{"formula": "2H-ZnS", "case": "+3% biaxial (0001) strain at constant perpendicular cell length", "xc": "DFT (PBEsol)", "mean nearest-neighbor separation [Å]": 2.354, "shortest center-to-vertex distance in the S coordination polyhedron [Å]": 2.354, "d_max from S to its first coordination shell [Å]": 2.370}
{"formula": "ordered Cd0.5Zn0.5S0.5Se0.5", "sg": "P3m1", "xc": "DFT (LDA)", "V/N [Å^3/atom]": 22.5}
{"formula": "AuNi2Si", "sg": "Fm-3m", "xc": "r2SCAN+rVV10", "average DOS within approximately ±0.2 eV of the Fermi level [states/eV per atom]": 0.482, "average band velocity magnitude at EF [10⁵ m/s]": 6.975}
{"formula": "ordered Sc0.25Ga0.5Al0.25N", "sg": "Cmmm", "xc": "DFT (r2SCAN)", "V/N [Å^3/atom]": 9.6}
{"formula": "cubic Rb2Te", "xc": "DFT (PBEsol)", "ε(0)": 6.0}
{"formula": "wurtzite InN", "sg": "P63mc", "case": "-2.4% biaxial strain in the (0001) plane", "xc": "HSE06+D3(BJ)", "calculated minimum direct band gap [eV]": 0.701, "experiment": "unstrained InN (P63mc): band gap 0.7 eV (photoluminescence)"}
{"formula": "Al2TaRu3", "sg": "P4/mmm", "xc": "DFT (PBEsol)", "remark": "without LO-TO splitting", "highest Γ-point phonon frequency [cm-1]": 377}
{"formula": "niccolite (NiAs)", "case": "pressure: 8 GPa", "xc": "DFT (PBEsol)", "V/N [Å^3/atom]": 13.3, "experiment": "NiAs (P63/mmc) at ambient pressure: volume 14.07 Å³/atom (diffraction)"}
{"formula": "In4P3Bi", "sg": "P-43m", "xc": "DFT (PBEsol)", "bulk modulus B [GPa]": 56}
{"formula": "CaCd2P2", "sg": "P-3m1", "xc": "DFT (PBEsol)", "elastic stiffness coefficient c33 [GPa]": 98.41, "elastic stiffness coefficient c44 [GPa]": 34.40, "Voigt-Reuss-Hill Poisson ratio ν_VRH": 0.252, "longitudinal sound speed in the polycrystalline material [km s⁻¹]": 4.781, "vt (polycrystal) [km s⁻¹]": 2.755, "elastic Debye temperature θD [K]": 326.5}
{"formula": "Na2O", "sg": "Fm-3m", "xc": "DFT (PBEsol)", "CBM effective mass [m_0]": 0.32}
{"formula": "BN", "sg": "P-6m2", "case": "-4.5% biaxial (0001) strain at constant perpendicular cell length", "xc": "optB88-vdW", "strain-induced change in total energy [meV atom⁻¹]": 137.6, "direction-averaged in-plane stress σip (positive for tension) [GPa]": -60.60}
{"formula": "D022 VAl3", "case": "-2.4% uniaxial deformation along [110]", "xc": "MACE-MPA-0 (machine-learned potential)", "V/N [Å^3/atom]": 14.0}
{"formula": "tetragonal LaC2", "sg": "I4/mmm", "case": "pressure: 4 GPa", "xc": "DFT (PBEsol)", "basal-plane ρλ [10⁻¹⁶ Ω m²]": 13.54, "ρ0λ along c [10⁻¹⁶ Ω m²]": 9.623}
{"formula": "GaAl3As4", "sg": "P3m1", "xc": "DFT (PBE)", "reciprocal of the direction-averaged inverse hole effective mass [m_0]": 0.189}
{"formula": "AlB2-type ZrB2", "xc": "DFT (PBE)", "average DOS within approximately ±0.4 eV of the Fermi level [states/eV per atom]": 0.094}